DFT results

hexagonal delafossite ScCuO2 was studied in HSE06+D3(BJ)-ATM, where its computed direct gap E_g,dir equals 3.849 eV. Experiment gives ScCuO2 (3-layer polytype, R-3m) an optical gap of 3.88 eV (powder, UV-vis absorption spectra).

Ba2TiSnO6 (P4/mmm) (+1.2% biaxial strain in the (001) plane) was studied in rigid-ion Morse (force field), where its mean atomic volume equals 13.6 Å³ per atom.

Within DFT-LDA, a two-dimensional crystal of GeBi2STe3 (uniaxial strain ε_yy = +4.5%, y in-plane and ⊥ shortest lattice vector) (remark: doubtful: the gap is so narrow that the bands may be crossed or inverted) is found to have a computed direct gap E_g,dir of 0.281 eV.

Within SevenNet-0 (machine-learned potential), PbSiGe2 (P-4m2) (remark: doubtful: it relaxed to a cell whose proportions differ from the given one's by over 8%) is found to have a mean atomic volume of 27.6 Å³ per atom.